Calculated properties

Compound; Symmetry; Case; Method; Remark; Result; experiment
ordered CsPbCl1.5Br1.5; P-4m2; -; PBEsol+D3; doubtful: it includes the strain energy of another functional's geometry; formation energy per atom -1.75 eV/atom; -
Sn2SSe; -; sheet; DFT (PBEsol); doubtful; electron affinity 3.42 eV; -
HfZr2N3; P-3m1; +2.25% uniaxial strain along [0001]; DFT-LDA; -; theoretical band-gap energy 0.00 eV; -
BiSbSeTe2; Cm; -0.8% [100] uniaxial strain; r2SCAN+D3(BJ); -; atomic volume 31.9 Å3/atom; -
Hf3NbO8; I-42m; -1% [001] uniaxial strain; DFT (PBEsol); -; "E_strain 1.018 meV atom⁻¹; uniaxial stress (+ tensile, − compressive) -3.287 GPa"; -
Al8P3As5; Pm; -1.2% uniaxial strain along [001]; GFN1-xTB (tight binding); -; "E_strain 0.999 meV atom⁻¹; uniaxial stress (+ tensile, − compressive) -1.240 GPa"; -
ordered ScIn0.5Ga0.5O3; P-3m1; biaxial ε∥ = +2%, (0001) plane; r2SCAN meta-GGA; -; theoretical minimum vertical band gap 2.423 eV; -
Mn6N2PtRu; P4/mmm; biaxial ε∥ = +1%, (110) plane; DFT (PBE); doubtful; strain along the (110) plane normal -0.872 %; -
CrCsF4; P-62m; -; PBE+U; -; atomic volume 18.4 Å3/atom; volume = 17.28 Å³/atom (293 K, diffraction)
WSTe; Cm; -1.6% uniaxial strain along [100]; DFT-LDA; doubtful; electron effective mass 0.54 m_e; -
GaHgO6Sn2; R3; -; DFT (PBEsol); -; atomic volume 12.4 Å3/atom; -
ordered Si0.125Ge0.875; Amm2; -1% [010] uniaxial strain; PET-MAD-S 1.6 (machine-learned potential); -; softest optical mode frequency at q = 0 (negative if unstable) 59.32 cm^-1; -
Pt3Ru5; P-6m2; -; DFT (PBEsol); -; atomic volume 14.0 Å3/atom; -
AgMn6Ni; P4/mmm; -; MACE-MPA-0 (machine-learned potential); -; incompressibility 88 GPa; -
ScAuGa; P63mc; +0.8% biaxial strain in the (0001) plane; AM05; -; theoretical band-gap energy 0.00 eV; -
In3GaPSb3; Pmm2; +2.4% uniaxial strain along [001]; DFT (PBE); -; "E_strain 2.399 meV atom⁻¹; uniaxial stress (+ tensile, − compressive) 1.038 GPa"; -
RhTi2; I4/mcm; in the Zr2Rh lattice; optB88-vdW; -; N(E) within ~0.2 eV of EF 1.611 states/eV per atom; -
ordered Sn0.5Si0.5O2; F-43m; -; r2SCAN meta-GGA; -; electron effective mass 0.51 m_e; -
Fe2Ni2PdPt3; Pmmm; -; MACE-MPA-0 (machine-learned potential); -; incompressibility 206 GPa; -
ordered Zr0.5Ti0.5TaSi2; Pmm2; -; DFT (PBE); -; formation energy per atom -0.37 eV/atom; -
Cu3F8Zn; Cmmm; -; SevenNet-l3i5 (machine-learned potential); -; softest optical mode frequency at q = 0 (negative if unstable) 29.19 cm^-1; -
cobalt aluminide; Cm; +2% (010) biaxial strain, out-of-plane dimension fixed; DFT (PBEsol); doubtful; E_strain 11.13 meV atom⁻¹; -
ordered Pt2Ge0.5Si0.5; P-6; -; MACE-MPA-0 (machine-learned potential); -; formation energy per atom -0.49 eV/atom; -
ordered Sn0.5Ge0.5; I-4m2; -; PW91; -; "N(E) within ~0.2 eV of EF 0.421 states/eV per atom; ⟨vF⟩ 12.56 10⁵ m/s"; -